First-principles data

According to PBEsol, a Li_Mg center in alpha-magnesium (1 in 36) (remark: doubtful) has a substitution energy of -0.09 eV.
According to PBEsol, the (11-20) surface of In3NAs2 (P3m1) (6.0 Å film) has an ionization energy of 4.90 eV.
According to PBEsol, an O_N center in Ge₃N₄ (germanium nitride) (I4̄3d) (1 in 16) (remark: doubtful) has a substitution energy of -0.62 eV.
At the HSE06@PBE level, Al₃AsP₂ (I4̄m2) shows a computed smallest direct gap of 2.604 eV.
At the PET-OMat-S (machine-learned potential) level, an Al_Si center (site 1 of 2) in α-silicon nitride (1 in 12) shows a substitution energy of 0.86 eV.
According to r2SCAN+rVV10, a nanosheet of alpha-tin monoselenide (Pnma) (2 layers) has a computed band gap of 1.15 eV. As measured, SnSe (alpha phase, Pnma) has a band gap of 1.4 eV (few layers, film, 6 layers, 4.2 K, scanning tunneling spectroscopy).
At the MACE-MPA-0 (machine-learned potential) level, ordered Al₀.₇₅In₀.₂₅P₀.₇₅As₀.₂₅ (Amm2) shows an energy of mixing from In4P3As and Al4P3As in the Amm2 structure of 29.04 meV/atom.
According to r2SCAN, ordered TiSi₀.₇₅Ge₀.₂₅ (Fmmm) has a formation energy of -0.51 eV per atom.
According to PBE, a (110)-oriented ordered Hf₀.₅Zr₀.₅C surface (P4/mmm) (9.4 Å film) (remark: doubtful: it includes the strain energy of another functional's geometry) has a surface energy of 1.68 J/m².
According to r2SCAN, ordered Ba₀.₅SrCa₁.₅Hg₂ (Pm) (remark: doubtful: it includes the strain energy of another functional's geometry) has an energy of mixing from Sr3Ca3Hg4 and Ba3Ca3Hg4 in the Amm2 structure of 1.859 meV/atom.
At the HSE06 level, Cd₃MgS₄Se₂Zn₂ (P3m1) shows a computed band gap of 2.33 eV.
According to vdW-DF, an I_Se center in NbS₂Se₂W (P6̄m2) (1 in 8) (remark: doubtful: it includes the strain energy of another functional's geometry) has a substitution energy of 0.83 eV.
At the HSE06 level, ordered Al₀.₅InGa₀.₅O₃ (P6̄m2) shows a computed widest gap near the Fermi level of 3.240 eV and a computed gap between filled and empty levels of 3.240 eV.
According to PBE+D3(BJ), a nanosheet of 1T-tantalum disulfide (1 layer) has a work function of 5.08 eV. Experimentally, TaS2 (P-3m1) has a work function of 5.2 eV.
According to PBE+D3(BJ), a sheet of TaSSe (P63mc) (2 layers) has a cleavage energy of 0.56 J/m².
At the LDA level, the (100) surface of Au3CuSn4 (C2/m) (10.8 Å film) shows a work function of 4.50 eV.